DFT results

zinc oxide (ZnO) was studied in PBE+SOC, where its calculated minimum direct band gap equals 0.770 eV. In the lab, ZnO (P63mc) shows a band gap of 3.2 eV (bulk).
ordered W0.5Mo0.5Te2 (space group P-6m2, No. 187) was studied in B3LYP, where its calculated minimum direct band gap equals 1.891 eV.
In2AlP3 (space group P3m1) was studied in r²SCAN, where its calculated minimum direct band gap equals 1.483 eV.
Within MS2, HfZrGe2O8 (space group P2) is found to have a calculated minimum direct band gap of 3.683 eV.
Al3GaAs4 (space group P-43m) (-2.25% biaxial strain in the (111) plane, other dimensions held) was studied in HSE06, where its calculated minimum direct band gap equals 1.956 eV. As measured, unstrained Ga0.25Al0.75As (alloy, F-43m) has a smallest direct gap of 2.42 eV (300 K, Schottky barrier photoresponse).
Sc2Al3B3N8 (space group Pm) (at 2 GPa) was studied in mBJ, where its calculated minimum direct band gap equals 3.135 eV.
Within HSE06@PBE, silica (SiO2) (space group Cmcm, No. 63) ((100)-plane biaxial strain: -0.5%) is found to have a calculated minimum direct band gap of 7.263 eV. In experiments on unstrained SiO2 (P42/mnm), the optical gap is 8.75 eV (single crystal, 290 K, optical absorption threshold).
O5TaV (space group Pm, No. 6) (at p = 6 GPa) was studied in PBE, where its calculated minimum direct band gap equals 1.368 eV.
Si5GeN8 (space group Pm) (-2.4% biaxial strain in the (100) plane) was studied in HSE06@PBE, where its calculated minimum direct band gap equals 6.019 eV.
Within GW (G₀W₀@PBEsol), cristobalite-type boron arsenate (space group I-4, No. 82) ((110)-plane biaxial strain: +1.5%) is found to have a calculated minimum direct band gap of 7.815 eV.
Within TPSS, ordered Ta1.5Nb0.5O5 (space group Pm, No. 6) is found to have a calculated minimum direct band gap of 2.563 eV.
Within LDA, Bi3SbS3Te3 (space group R3m) (+2% uniaxial strain along [1-100]) is found to have a calculated minimum direct band gap of 0.422 eV.
AlBN2 (space group Pmm2, No. 25) was studied in optB88-vdW, where its calculated minimum direct band gap equals 2.922 eV.
w-boron nitride (space group P63mc, No. 186) ((10-10)-plane biaxial strain: -2%) was studied in GW (G₀W₀@PBE), where its calculated minimum direct band gap equals 10.11 eV. Experimentally, BN (hexagonal layered, P63/mmc) has a smallest direct gap of 6.36 eV (film, 300 K, photocurrent excitation spectroscopy).
Within mBJ, ordered PbZr0.5Ti0.5O3 (space group Amm2, No. 38) is found to have a calculated minimum direct band gap of 3.170 eV.
AlIn5Sb6 (space group Cm, No. 8) was studied in rSCAN, where its calculated minimum direct band gap equals 0.365 eV.
Within HSE06, anatase titanium dioxide (ε_[110] = +1%, uniaxial) is found to have a calculated minimum direct band gap of 3.869 eV. Experimentally, unstrained TiO2 (anatase, I41/amd) has a smallest direct gap of 3.98 eV (experiment quoted from earlier work).
GaO3Sc (space group R32, No. 155) ((0001)-plane biaxial strain: -2.4%) was studied in B3LYP+D3(BJ), where its calculated minimum direct band gap equals 6.170 eV.
Within PBEsol, BeCd2S2Se (space group P3m1, No. 156) is found to have a calculated minimum direct band gap of 0.878 eV.
Within r²SCAN, Al8AsPSb6 (space group Amm2) is found to have a calculated minimum direct band gap of 1.062 eV.
An atomically thin sheet of Bi2Te4Zn (biaxially strained in plane by +3.6%) was studied in revPBE, where its calculated minimum direct band gap equals 0.957 eV.
ordered ZnS0.6Se0.4 (space group Cm, No. 8) (ε_[001] = +2%, uniaxial) was studied in r²SCAN, where its calculated minimum direct band gap equals 2.142 eV.
Within GW (G₀W₀@PBE), magnesium germanium nitride (MgGeN2) (space group R3m, No. 160) (at p = 15 GPa) is found to have a calculated minimum direct band gap of 1.948 eV. Experimentally, MgGeN2 (Pna21) has a band gap of 4.28 eV (film, optical transmittance).
Within PBE+D3, ordered InSe0.75S0.25 (space group P3m1, No. 156) (ε_[1-100] = +0.5%, uniaxial) is found to have a calculated minimum direct band gap of 0.357 eV.
Ge3SiO8 (space group P2/m) (+2% biaxial strain in the (100) plane) was studied in HSE06@PBE, where its calculated minimum direct band gap equals 3.872 eV.
Within HSEsol, magnesium tin nitride (MgSnN2) (space group P3m1, No. 156) is found to have a calculated minimum direct band gap of 0.539 eV. As measured, MgSnN2 (alloy, Fm-3m) has a band gap of 2.3 eV.
Within GW (G₀W₀@PBE), zinc fluoride (ZnF2) (space group Fm-3m, No. 225) is found to have a calculated minimum direct band gap of 7.295 eV. When ZnF2 (P42/mnm) is measured, the band gap is 7.0 eV.
Within PBE, orthorhombic potassium niobate ([100]–[010] shear strain: +2.25%) is found to have a calculated minimum direct band gap of 3.060 eV.
Within PBE0, CdI4Pb (space group P2/m, No. 10) is found to have a calculated minimum direct band gap of 3.892 eV.
Within optB88-vdW, an atomically thin sheet of lead sulfide (PbS) (at the lattice parameters of PbSe) is found to have a calculated minimum direct band gap of 1.858 eV.
Within TASK, KMgSb (space group P4/nmm, No. 129) ((001)-plane biaxial strain: -2%) is found to have a calculated minimum direct band gap of 2.771 eV.
Zr5SiN8 (space group I-4) was studied in HSE06@PBE, where its calculated minimum direct band gap equals 2.552 eV.